{"compound": "TiP (titanium monophosphide)", "space_group": "No. 194", "system": "(112̄0)-oriented surface, 5.2 Å film", "method": "DFT-PBEsol", "γ_surf [J/m²]": 1.94}
{"compound": "(112̄0)-oriented ordered Ga₀.₂Al₀.₈As₀.₆Sb₀.₄ surface", "space_group": "No. 160", "system": "8.3 Å film", "method": "rSCAN", "conduction band minimum below the vacuum level [eV]": 4.16}
{"compound": "ZrCd₂", "space_group": "No. 227", "system": "substitutional gold impurity at the cadmium site, 1 in 16", "method": "DFT (LDA)", "remark": "doubtful: it includes the strain energy of another functional's geometry", "energy of substitution [eV]": -0.42}
{"compound": "tetragonal zinc orthotitanate", "method": "DFT-PBE", "lattice parameter a [Å]": 6.080, "cell parameter along the c axis [Å]": 8.490, "lab value": "a = 6.007, c = 8.415 Å (powder XRD)"}
{"compound": "(110)-oriented chalcopyrite copper indium diselenide surface", "system": "4.1 Å film", "method": "DFT (r2SCAN)", "γ_surf [J/m²]": 0.36}
{"compound": "Li2SrNb2O7", "space_group": "Cmcm", "method": "MACE-MPA-0+D3(BJ) (machine-learned potential)", "atomic volume [Å³/atom]": 12.0, "lab value": "volume 11.74 Å³/atom (diffraction)"}
{"compound": "InGaTe₅", "space_group": "No. 82", "method": "DFT (r2SCAN)", "computed energy band gap [eV]": 1.35}
{"compound": "InN", "space_group": "F-43m", "system": "(110) surface, 14.3 Å film", "method": "hybrid DFT (HSE06)", "computed direct band gap [eV]": 0.861, "lab value": "bulk InN (zincblende, F-43m): band gap 0.61 eV (direct)"}
{"compound": "(101̄0)-oriented hexagonal diamond silicon surface", "space_group": "No. 194", "system": "10.0 Å film, hydrogen-capped", "method": "DFT (LDA)", "computed direct band gap [eV]": 0.821, "lab value": "bulk Si (phase not stated): smallest direct gap 3.4 eV (4 K)"}
{"compound": "PtNiSi2", "space_group": "Pmn21", "system": "(100) surface, 7.0 Å film", "method": "DFT-PBEsol", "vacuum work function [eV]": 4.93}
{"compound": "ordered GaTe₀.₅Se₀.₅", "space_group": "No. 186", "system": "2D form, 2 layers", "method": "r2SCAN+D3(BJ)", "remark": "doubtful", "effective mass of electrons [mₑ]": 0.16}
{"compound": "Ti₂ZnSi", "space_group": "No. 47", "method": "PET-MAD-S 1.6 (machine-learned potential)", "lowest q = 0 optical phonon frequency ν_opt (minus sign if imaginary) [cm^-1]": 162.4}